According to DFT-LDA, In2GaAlAs4 in I-4 has a volume of 24.7 Å³ per atom. According to DFT-LDA, tetragonal AuIn3P2Se2 in P-4m2, tetragonal has a volume of 25.5 Å³ per atom. According to HSE06 hybrid DFT, A15 V3Au (-0.8% (110) biaxial strain) has a volume of 13.9 Å³ per atom. When unstrained V3Au (Pm-3m) is measured, the volume is 15.57 Å³/atom (diffraction). At the GGA-PBEsol level, trigonal SrSnV2O8 in P-3m1, trigonal (-1.5% (11-20) biaxial strain) shows a volume of 15.0 Å³ per atom. At the MACE-MPA-0 (machine-learned potential) level, Hf3ScTi4As4 in I4mm shows a volume of 17.0 Å³ per atom. At the r2SCAN meta-GGA level, cubic Cs2LiIrCl6 in Fm-3m, cubic shows a volume of 25.9 Å³ per atom. At the r2SCAN meta-GGA level, tetragonal Nb2PtAu in P4/mmm, tetragonal shows a volume of 16.7 Å³ per atom. According to r2SCAN+D3(BJ), monoclinic NbP2 (niobium diphosphide) in C2/m, monoclinic (-1% (001) biaxial strain) has a volume of 15.6 Å³ per atom.